Simulation summary

We ran PBEsol on tetragonal PbMg4SeTe4 (space group I4/mmm, No. 139) (under an applied pressure of 4 GPa) (remark: without LO-TO splitting) and found that its highest optical phonon frequency at Γ is 243 cm-1.

We ran PBEsol on rhombohedral gallium(III) nitride (space group R3m, No. 160) (under an applied pressure of 2.5 GPa) and found that its theoretical smallest valence-to-conduction band gap at the same k-point is 1.849 eV. When GaN (2H, P63mc) at ambient pressure is measured, the band gap is 3.4 eV.

We ran WC on tetragonal PdNi2Ga (space group P4/mmm, No. 123) and found that its density of states within about 0.2 eV of the Fermi energy is 0.934 states/eV per atom, its avg. Fermi velocity vF is 2.515 10⁵ m/s, its spin polarization near the Fermi level is -39.91 % and its maximum site-projected spin moment is 0.330 μB.

When cubic ordered Ba0.5Ca0.5Zn0.5Cd0.5 (space group F-43m, No. 216) is calculated with PET-OMat-S (machine-learned potential), the aggregate compressional wave velocity VP is 3.038 km/s, the polycrystalline shear wave velocity is 1.766 km/s and the elastic Debye temperature θD is 184.0 K.

When BiAlO3 (space group R-3) is calculated with HSE06+D3(BJ), the theoretical Eg is 4.09 eV.

We ran r²SCAN on orthorhombic Ca2C3 (space group Pnnm, No. 58) and found that its ρ is 2.266 g/cm³, its mean nearest-neighbour distance is 1.791 angstrom, its lattice parameter a is 5.577 angstrom, its b-axis length is 6.937 angstrom, its lattice parameter c is 4.402 angstrom and its mean Ca–neighbor distance (5 nearest neighbors) is 2.546 angstrom.

When orthorhombic CoTeI (space group Pmmn, No. 59) (under an applied pressure of 1 GPa) is calculated with r2SCAN+rVV10, the lowest zone-center optical phonon frequency (negative if imaginary) is 54.15 cm-1.

We ran WC on cubic SrMg4Sc (space group F-43m, No. 216) (remark: without LO-TO splitting) and found that its highest optical phonon frequency at Γ is 335 cm-1.

We ran r²SCAN on monoclinic ZrMoS4 (space group Pm, No. 6) (biaxial ε∥ = +1.5%, (001) plane) and found that its density of states within about 0.2 eV of the Fermi energy is 0.599 states/eV per atom.

We ran r²SCAN on B3N2As (space group I-4m2) (at 7.5 GPa) and found that its average volume per atom is 8.0 A^3/atom.

When B2 ScRh (space group Pm-3m) is calculated with PET-OMAD-S (machine-learned potential), the polycrystalline shear modulus in the Voigt-Reuss-Hill approximation is 50.32 GPa, the VRH Young's modulus is 134.7 GPa, the elastic modulus C11 is 193.7 GPa, the elastic modulus C12 is 112.1 GPa, the elastic modulus C44 is 57.92 GPa and the Poisson's ratio from the Hill-averaged bulk and shear moduli is 0.339.

We ran PBEsol on rhombohedral RbRhTe2 (space group R3m, No. 160) (remark: without LO-TO splitting) and found that its highest optical phonon frequency at Γ is 203 cm-1.

When monoclinic Ca3AlGa2Si2NbO14 (space group C2, No. 5) (uniaxial strain ε = +0.5% along [100]) is calculated with r²SCAN, the maximum first-shell bond length around gallium is 1.860 angstrom and the mean transverse normal strain is -0.144 %.

When SrSn2Br5Cl (space group Cm) is calculated with PBEsol, the polycrystalline shear modulus in the Voigt-Reuss-Hill approximation is 7.37 GPa, the VRH Young's modulus is 19.48 GPa, the Poisson's ratio from the Hill-averaged bulk and shear moduli is 0.321, the aggregate compressional wave velocity VP is 2.549 km/s and the polycrystalline shear wave velocity is 1.308 km/s.

When tetragonal ordered TiCuSiAs0.5P0.5 (space group P4mm, No. 99) is calculated with r2SCAN-L, the E_form is -0.49 eV per atom.

We ran MACE-MPA-0 (machine-learned potential) on ZnCdAl2Ga2O8 (space group C2/m) and found that its polycrystalline shear wave velocity is 3.719 km/s and its elastic Debye temperature θD is 559.8 K.

We ran PET-MAD-S 1.6 (machine-learned potential) on Mo3Ru2Cu (space group P4/mmm) and found that its K0 is 222 GPa.

We ran PBEsol on trigonal InGa5As6 (space group P31m, No. 157) and found that its E_form is -0.28 eV per atom.

We ran r2SCAN+D3(BJ)-ATM on monoclinic Al5NPAs3 (space group Cm, No. 8) and found that its E_form is -0.68 eV per atom.

We ran PBEsol on cubic CaPdF6 (space group Fm-3m, No. 225) and found that its average volume per atom is 17.6 A^3/atom. When CaPdF6 (R-3) is measured, the volume is 14.18 Å³/atom (diffraction).

When NaLiTa2S4 (space group P-3m1) is calculated with LDA+SOC, the average volume per atom is 15.8 A^3/atom.

We ran optB86b-vdW on tetragonal IrNi (space group P4/mmm, No. 123) and found that its resistivity–mean free path product in the basal plane is 4.744 10⁻¹⁶ Ω m² and its c-axis resistivity scaling figure of merit (ρ0λ) is 5.272 10⁻¹⁶ Ω m².

We ran optB88-vdW on tetragonal sodium tetrafluoroaurate(III) (space group I4/mcm, No. 140) (remark: doubtful: it includes the strain energy of another functional's geometry) and found that its E_form is -1.85 eV per atom.

When GaAlAsBi (space group P3m1) (on the lattice of GaAlAsSb) is calculated with TPSS, the density of states within about 0.2 eV of the Fermi energy is 0.035 states/eV per atom.